According to GGA-PBEsol, tetragonal LiInO2 (+2.4% biaxial strain in the (001) plane, other dimensions held) has an effective mass of electrons of 0.28 m₀.
At the GGA-PBE level, orthorhombic FeSb2 (No. 58) shows a formation energy per atom of -0.03 eV per atom. Experimentally, FeSb2 (Pnnm) has a formation enthalpy of -15.1 kJ/mol (298 K).
According to HSE06@PBE, rhombohedral In5AlN6 (No. 146) has a computed smallest direct gap of 1.038 eV.
At the GGA-PBEsol level, Fe3Co3Pb2C2 (Pmmm) shows an atomic volume of 11.5 Å^3/atom.
According to r²SCAN, Fe (Fm-3m) (remark: doubtful) has an atomic volume of 9.9 Å^3/atom. Experiment gives it a volume of 11.58 Å³/atom (diffraction).
According to PET-OMat-S (machine-learned potential), orthorhombic Ta2V2GeSi7 (No. 44) (remark: without LO-TO splitting) has a top zone-centre optical mode of 347 cm⁻¹.
According to LDA, monoclinic Bi4Ti3O12 (No. 12) (+1.6% biaxial strain in the (001) plane, other dimensions held) has an effective mass of electrons of 0.60 m₀.
At the SevenNet-l3i5+D3(BJ) (machine-learned potential) level, monoclinic HfZr2TiO8 (No. 6) (-1.5% biaxial strain in the (001) plane) shows an atomic volume of 19.5 Å^3/atom.
At the r²SCAN level, Pt5InSi (P4/mmm) shows an atomic volume of 15.9 Å^3/atom.
At the PET-OMat-S (machine-learned potential) level, CuPt-type In0.5Ga0.5As (+2.4% biaxial strain in the (0001) plane) (remark: without LO-TO splitting) shows a top zone-centre optical mode of 228 cm⁻¹.
At the GGA-PBEsol level, a nanosheet of BiSbTe3 (+1.6% biaxial strain in its plane) shows an average nearest-neighbor distance of 3.054 Å, a distance between the outermost atomic planes of 7.307 Å, a minimum distance from Bi to its nearest neighbors of 3.050 Å and a longest Bi–X distance (X = first-shell neighbor) of 3.234 Å.
At the rSCAN level, tetragonal ordered Ta0.75Nb0.25Ru (No. 139) shows an electronic density of states near the Fermi level (within about 0.2 eV) of 0.814 states/eV per atom.